DFT results

With DFT (r2SCAN), we obtain for Tc₂Nb₂Ba₃O₁₂ (P4/mmm) a volume of 14 A^3/atom.
Calculations on PdNiCo₄ (P6̄) with DFT (r2SCAN) yield a maximum on-site magnetic moment of 2.05 μ_B, a net magnetization of 1.44 T, an unsigned degree of spin polarisation at EF of 62 % and an energy of the lowest non-ferromagnetic order relative to the ferromagnetic state of 136 meV per magnetic atom.
With DFT (r2SCAN), we obtain for FeAgO₃ (Pm3̄m) a maximum on-site magnetic moment of 2.76 μ_B, a net magnetization of 0.97 T, an unsigned degree of spin polarisation at EF of 80 % and an energy of the lowest non-ferromagnetic order relative to the ferromagnetic state of 136 meV per magnetic atom.
Calculations on ScAgP₂Se₆ (P3̄1c) with HSEsol yield a calculated band gap of 2.4 eV.
With HSE06+D3, we obtain for ZrSiTe (P4/nmm) a calculated band gap of 0.0 eV.
With DFT (r2SCAN), we obtain for CsAgFeF6 (C2/c) a calculated smallest direct band-gap energy Eg,dir of 0.78 eV.
Calculations on BaTi2Sb2 (I4/mmm) with DFT (PBE) yield a heat of formation of -0.6 eV per atom.
With DFT (r2SCAN), we obtain for Li4MgNiSn2 (Pmm2) a rigidity modulus of 35 GPa and a Young's modulus of 83 GPa.
With DFT (PBE), we obtain for CsSmMnSe3 (Cmcm) (remark: 4f moments left out) a net spin moment of 0.0 μB per atom.
In experiments on Fe(SO4)(OH) (Pnma), the ordered moment is 4.55 μB (for Fe, 4.2 K, neutron powder diffraction). With DFT (r2SCAN), we obtain for tavorite-type Fe(SO4)(OH) (C2/c) a maximum on-site magnetic moment of 3.92 μ_B, a net magnetization of 0.00 T and an energy of the lowest non-ferromagnetic order relative to the ferromagnetic state of -102 meV per magnetic atom.
With hybrid DFT (HSE06), we obtain for La₂I₂Br (C2/m) a calculated band gap of 0.7 eV.
Calculations on ReMn₂O₇ (R3̄m) with DFT (r2SCAN) yield a theoretical density of 5.77 g/cm^3 and a cohesive energy of the solid of 5.24 eV per atom.
With DFT (PBE), we obtain for CrBaS₂ (P4/nmm) a volume of 24 A^3/atom.
Calculations on KSnBr3 (P213) with DFT (r2SCAN) yield a net spin moment of 0.0 μB per atom.
With DFT (r2SCAN), we obtain for Gd₅Rb₁₇O₁₆ (Cm) a heat of formation of -2.0 eV per atom.
With DFT (r2SCAN), we obtain for Co₄Y₃Si₁₁ (P4mm) a volume of 15 A^3/atom.
Calculations on FeMnLiO₃ (C222) with PBE+U yield a volume of 12 A^3/atom.
With DFT (r2SCAN), we obtain for Fe₄Sr₂CP₃ (Amm2) a net spin moment of 0.0 μB per atom.
Calculations on Th₂BiRbS₆ (C2/m) with HSE06+D3 yield a heat of formation of -1.6 eV per atom.
With DFT (r2SCAN), we obtain for Y2Cu2BeSi3 (Amm2) a volume of 16 A^3/atom.
Calculations on Na₃SbS₄ (I4̄2m) with hybrid DFT (HSE06) yield a net spin moment of 0.0 μB per atom.
With a learned potential (on structures that it relaxed and DFT didn't), we obtain for RhGdC₆ (P6/mmm) (ion: Cu, by: interstitial, directions: 1) a Cu interstitial migration barrier (MLIP) of 0.17 eV.
With vdW-DF-cx, we obtain for Tl2PbSb2O5 (Imm2) a calculated band gap of 1.0 eV.
With r²SCAN+rVV10, we obtain for Ga₂PdBr₈ (C2/m) a heat of formation of -0.8 eV per atom.
Calculations on olivine-type GdNaGeO₄ with r²SCAN+rVV10 yield a volume of 14 A^3/atom.
With r²SCAN+D4, we obtain for HgCl₂ (Pnma) a lattice energy (E_latt) of 82.2 kJ mol⁻¹.
Calculations on Ir₆HfScB₂ (P4/mmm) with DFT (r2SCAN) yield a heat of formation of -0.7 eV per atom.
In experiments on LaTe2 (P4/nmm), the volume is 31.74 Å³/atom (diffraction). Calculations on LaTe₂ (Pnma) with DFT (PBE) yield a volume of 32 A^3/atom.
Measurements on In0.5Ga0.5P (R3m) find a band gap of 1.8 eV (CuPt-ordered, 298 K, approximate, spontaneously ordered sample). With HSE06 with spin-orbit coupling, we obtain for CuPt-ordered In₀.₅Ga₀.₅P a calculated band gap of 1.4 eV.
With DFT (r2SCAN), we obtain for ScPtGa4 (Cmcm) a heat of formation of -0.6 eV per atom.
With r²SCAN+rVV10, we obtain for TlLaSiS4 (P21/m) a rigidity modulus of 12 GPa and a Young's modulus of 32 GPa.
Calculations on ScFeNa₂O₄ (P2/m) with DFT (r2SCAN) yield a maximum on-site magnetic moment of 3.92 μ_B, a net magnetization of 0.00 T and an energy of the lowest non-ferromagnetic order relative to the ferromagnetic state of -16 meV per magnetic atom.